With r2SCAN+U, we obtain for CuNbO3F in P-1 an average volume per atom of 12.5 Å3/atom. When CuNbO3F (P-1) is measured, the volume is 12.44 Å³/atom (diffraction).